DFT results

PBE run on CuNi2O3 (I4/mmm) finished: lattice parameter along the a axis = 2.930 Å, cell parameter along the c axis = 13.20 Å, mass density = 6.707 g/cm³, average distance from each atom to its closest neighbor = 2.063 Å
LDA run on NbMoS2Se2 (#156) (remark: doubtful: it includes the strain energy of another functional's geometry) finished: formation enthalpy = -1.0 eV atom⁻¹
mBJ run on ordered ZnS0.8Se0.2 (#119), biaxially strained by +2.4% in the (001) plane finished: hole effective mass (harmonic mean over directions) = 0.644 m0
PBEsol run on vanadium tungsten oxide (VWO5) (#31), biaxially strained by +1.2% in the (001) plane finished: net spin moment = 0.1 μB/atom
rev-vdW-DF2 run on S (P3221), +1.5% biaxial strain in the (0001) plane finished: hole effective mass (harmonic mean over directions) = 1.605 m0, E_strain = 0.572 meV/atom, average of the two in-plane principal stresses (tension taken as positive) = 0.347 GPa
PBE run on V2AlO4 (Fd-3m), +4.5% shear strain between [110] and [001] finished: mean density of states in a window of roughly ±0.4 eV centred on EF = 0.660 states/eV per atom, E_strain = 4.414 meV/atom, σ_shear = 3.164 GPa
PBE run on RuCS (#31), biaxially strained by -1.2% in the (100) plane finished: mean density of states in a window of roughly ±0.2 eV centred on EF = 0.249 states/eV per atom, E_strain = 5.972 meV/atom, average of the two in-plane principal stresses (tension taken as positive) = -6.456 GPa
AM05 run on Zr2CN (#12), biaxially strained by +2.4% in the (001) plane finished: volume = 13 Å³ per atom
PBE run on ordered AlP0.5As0.5 (#115) finished: polycrystalline shear modulus in the Voigt-Reuss-Hill approximation = 44.53 GPa, Young's modulus (Voigt–Reuss–Hill average) = 111.2 GPa, elastic modulus C11 = 141.5 GPa, elastic modulus C12 = 27.06 GPa, elastic modulus C13 = 53.21 GPa
PBEsol run on zinc-blende GaP (F-43m) finished: bulk modulus = 85 GPa [experimental value: bulk modulus 88 GPa (293 K)]
PBE run on vanadium molybdenum selenide (VMoSe5) (#6), at 2.5 GPa (remark: doubtful: the cells may differ in a second way, such as a distortion that only some of them made, so their differences needn't come from the stated change) finished: mean density of states in a window of roughly ±0.4 eV centred on EF = 0.622 states/eV per atom
MACE-MPA-0 (machine-learned potential) run on barium strontium zirconium oxide (BaSrZr2O6) (#38), shear strain of +3.38% between the [100] and [010] directions finished: E_strain = 3.900 meV/atom, σ_shear = 2.444 GPa
PBE+U run on Li2Ni2Ge2O7 (#40) finished: formation enthalpy = -1.9 eV atom⁻¹
r²SCAN run on TiInP2 (P4/mmm), on the lattice of ScInP2 finished: average distance from each atom to its closest neighbor = 2.692 Å, mean distance between the titanium site and the 6 closest atoms = 2.716 Å
PBE run on rutile MgF2 (#136), +1.6% biaxial strain parallel to (001), zero out-of-plane strain (remark: without LO-TO splitting) finished: maximum zone-center phonon frequency (no LO-TO splitting) = 469 cm⁻¹ [experimental value: unstrained MgF2 (rutile, P42/mnm): highest zone-centre phonon 511.2 cm⁻¹ (single crystal, 300 K, Raman spectroscopy)]
r2SCAN+rVV10 run on lead scandium telluride (Pb2Sc2Te5) (#8) (remark: doubtful: it includes the strain energy of another functional's geometry) finished: formation enthalpy = -0.9 eV atom⁻¹
PBE+D3 run on ordered In0.5Al1.5O3 (#146) (remark: doubtful: it includes the strain energy of another functional's geometry) finished: formation enthalpy = -2.7 eV atom⁻¹
PBE+U run on barium vanadium silver oxide (Ba5V4AgO15) (#166) finished: maximum local spin moment = 0.610 μB
PBE run on ZnSiO3 (R32), +4.5% uniaxial strain along [11-20], other dimensions held finished: average electron effective mass = 0.30 m0
r²SCAN run on ordered GaP0.5As0.5 (#8), biaxially strained by -3% in the (100) plane finished: computed smallest direct gap = 1.501 eV [experimental value: GaP0.5As0.5 (alloy, F-43m): smallest direct gap 2.04 eV (polycrystal, 1e+17 carriers per cm³, 300 K, electroreflectance)]
r²SCAN run on Sc2InGaSiO8 (#8) (remark: doubtful) finished: hole effective mass (harmonic mean over directions) = 3.083 m0
PBE run on dysprosium manganese phosphide (Dy2MnP2) (#63) finished: volume = 20 Å³ per atom
PBE run on Nb3AsP2 (Imm2), +2% uniaxial strain along [100] finished: volume = 17 Å³ per atom
PBE run on Ge3C (#186) finished: mass density = 5.349 g/cm³, average distance from each atom to its closest neighbor = 2.146 Å, lattice parameter along the a axis = 3.657 Å, cell parameter along the c axis = 12.32 Å, mean distance between the carbon site and the 4 closest atoms = 2.146 Å
r²SCAN run on LaMnRuSi2 (I-4m2) finished: mean density of states in a window of roughly ±0.2 eV centred on EF = 0.310 states/eV per atom, electron spin polarization in an energy window around EF = 28.07 %, maximum local spin moment = 3.111 μB
PBE run on hafnium zirconium niobium oxide (HfZr2NbO8) (#115), biaxially strained by +0.75% in the (001) plane finished: E_strain = 1.970 meV/atom, average of the two in-plane principal stresses (tension taken as positive) = 4.021 GPa
PBE+D4 run on As2SeTe2 (#12) finished: formation enthalpy = 0.0 eV atom⁻¹
RPBE run on Ba2BiTaO6 (R-3) (remark: doubtful: it includes the strain energy of another functional's geometry) finished: formation enthalpy = -2.4 eV atom⁻¹
PBEsol run on CuPt-ordered In0.5Ga0.5Sb (remark: without LO-TO splitting) finished: maximum zone-center phonon frequency (no LO-TO splitting) = 207 cm⁻¹
PBE run on strontium lead hafnium oxide (SrPbHf2O6) (#123) finished: computed smallest direct gap = 3.217 eV
PBEsol run on InAlNSb (R3m) finished: mean density of states in a window of roughly ±0.2 eV centred on EF = 0.247 states/eV per atom
r2SCAN0 run on GeBi2Se2Te2 (#160) (remark: doubtful) finished: computed smallest direct gap = 0.607 eV